DFT results

crystal, symmetry, system, method, remark, result, experimental value
SrMoO4, I4_1/amd, -, r²SCAN, -, volume per atom 16.8 A^3/atom, SrMoO4 (I41/a): volume = 14.59 Å³/atom (diffraction)
MnCoLi2, P4/mmm, -, GGA-PBEsol, -, density of states within about 0.2 eV of the Fermi energy 0.654 states/eV per atom; mean Fermi velocity ⟨vF⟩ 3.121 10⁵ m/s; spin polarisation near the Fermi level 2.52 %; maximum site-projected spin moment 3.019 μB; MCA energy (positive for easy-axis anisotropy) 0.001 meV atom⁻¹; K_MCA (> 0 for an easy axis) 0.012 MJ/m³, -
CoFe3N4, Fmm2, -, vdW-DF2, -, theoretical energy band gap 0.00 eV, -
C16H6N4O4, P21, at 4.5 GPa, r2SCAN+D3(BJ), -, lattice parameter a 3.403 Å; unit-cell parameter b 8.261 Å; lattice constant c 19.16 Å; density 1.971 g/cm3; average nearest-neighbor distance 1.201 Å; shortest O nearest-neighbour distance 1.220 Å, -
Pb5GeSe3S3, P4/mmm, -, r²SCAN, -, electron effective mass m* 0.18 m_0, -
ordered Hf0.75Ti0.25S2, -, "ultrathin sheet, -1.5% biaxial strain in its plane", HISS, -, "theoretical direct gap Eg,dir 1.839 eV", -
VAu, P4/mmm, -, r²SCAN, -, density of states within about 0.4 eV of the Fermi energy 0.864 states/eV per atom; maximum site-projected spin moment 1.882 μB, -
MgMnSTe, P4/mmm, -, GGA-PBEsol, not the ground state, density 4.825 g/cm3; average nearest-neighbor distance 2.705 Å; lattice parameter a 3.826 Å; lattice constant c 5.618 Å; mean distance between the manganese site and the 6 closest atoms 2.740 Å, -